DFT results

- MoWSe₄ (space group P3̄m1, No. 164): PBE0 calculated electronic band gap 1.86 eV; vs experimental value: Mo0.5W0.5Se2 (monolayer, P63/mmc): optical gap = 1.57 eV (monolayer, 300 K, photoluminescence)
- TiSi2GeO8 (space group P-1), at 16 GPa: GW (G0W0 from PBEsol) calculated electronic band gap 4.08 eV
- calcite-type AlBO3 (space group R-3c), +3% biaxial strain in the (0001) plane: HSE06@PBE calculated electronic band gap 7.77 eV
- calcite-type SrCO3 (space group R-3c), -1.5% uniaxial strain along [1-100]: HSE06@PBE calculated electronic band gap 6.56 eV
- BiK₃ (space group Fm3̄m, No. 225), under 2 GPa pressure: WC calculated electronic band gap 0.69 eV
- ScCsRb₂F₆ (space group I4/m, No. 87), under biaxial strain of -1.2% in the (110) plane: HSE calculated electronic band gap 8.14 eV
- BiAl₂Br (space group Cm, No. 8): HSE06@PBE (remark: doubtful: the step to a band edge, which was taken from another method's bands, may not hold here) calculated electronic band gap 0.51 eV
- WMoS3Se (space group P3m1), -4.5% biaxial strain in the (0001) plane: GLLB-SC calculated electronic band gap 1.32 eV
- SnZrS₄ (space group P3̄m1, No. 164): PBE+rVV10L calculated electronic band gap 0.74 eV
- ZnCdO₂ (space group P4̄m2, No. 115), under biaxial strain of +1.2% in the (001) plane: HSE calculated electronic band gap 1.47 eV
- CuNi2I6, sheet: HSE (remark: doubtful: the k-mesh, or the interpolation on it, may be too coarse) calculated electronic band gap 0.00 eV
- HfTaC2 (space group R-3m), +1.6% uniaxial strain along [1-100]: GGA-PBEsol calculated electronic band gap 0.00 eV
- AlGa₃TlN₅ (space group R3m, No. 160): r²SCAN (remark: doubtful: the gap is so narrow that the bands may be crossed or inverted) calculated electronic band gap 0.09 eV
- Li₄NH (space group I4₁/a, No. 88): GGA-PBE calculated electronic band gap 2.00 eV
- spinel In₂MgO₄: GGA-PBEsol calculated electronic band gap 1.75 eV
- V₂CuS₄ (space group Fd3̄m, No. 227), under 3 GPa pressure: HSEsol calculated electronic band gap 0.00 eV; vs experimental value: V2CuS4 (spinel, Fd-3m) at ambient pressure: band gap = 0 eV (a metal, no gap)
- AuBiNb2O6 (space group Pmm2), on the lattice of AuBiV2O6: GGA-PBE calculated electronic band gap 0.40 eV
- V₂CoSe₄ (space group C2/m, No. 12), uniaxial strain ∥ [100]: -1%: rev-vdW-DF2 calculated electronic band gap 0.00 eV
- FePCl (space group Pmn2₁, No. 31): r²SCAN calculated electronic band gap 0.87 eV
- O3-type CrNaS₂: HSE calculated electronic band gap 2.46 eV
- GaPtMn (space group P6₃/mmc, No. 194), uniaxial strain ∥ [11̄00]: +1%: GGA-PBEsol calculated electronic band gap 0.00 eV
- wurtzite SiGe (space group P6₃mc, No. 186): GGA-PBE calculated electronic band gap 0.44 eV; vs experimental value: Si0.5Ge0.5 (alloy, amorphous): optical gap = 1.43 eV (film, hydrogenated a-Si,Ge:H, about 50 at.% Ge, magnetron sputtered, Tauc plot)
- MnLaSi (space group P4/nmm, No. 129), ferromagnetic: GGA-PBEsol calculated electronic band gap 0.00 eV
- wurtzite BP: HSE calculated electronic band gap 1.67 eV; vs experimental value: BP (F-43m): band gap = 2.0 eV (298 K)
- ZnSn₂MgO₄ (space group I4mm, No. 107): r2SCAN+rVV10 calculated electronic band gap 1.70 eV
- SbI₃ (space group P6₃, No. 173): HSE06@PBE calculated electronic band gap 2.24 eV; vs experimental value: SbI3 (R-3): band gap = 2.3 eV
- HfSn3S7Se (space group P3m1), at 3 GPa: PBE+D3(BJ) calculated electronic band gap 0.53 eV
- Hf₅S₃Se₇ (space group P3m1, No. 156): HSE calculated electronic band gap 0.98 eV
- LiCoOSe (space group R3m): r²SCAN calculated electronic band gap 1.13 eV
- HfZrGe2S8 (space group P422): GGA-PBE calculated electronic band gap 0.00 eV
- Ga₃PAs₂ (space group P3m1, No. 156), under biaxial strain of +1% in the (0001) plane: r2SCAN+D3(BJ) calculated electronic band gap 0.93 eV
- Ga3AlP3As (space group Cm), -1.5% biaxial strain in the (001) plane: GGA-PBE calculated electronic band gap 1.28 eV